Computed values

Q: What does r2SCAN+D3 give for lithium iodide (LiI) (Fm-3m, no. 225) (remark: without LO-TO splitting)?
A: The top zone-centre optical mode is 146 cm⁻¹.
Measurements on LiI (Fm-3m) find a highest zone-centre phonon of 144 cm⁻¹ (film, far-infrared transmission).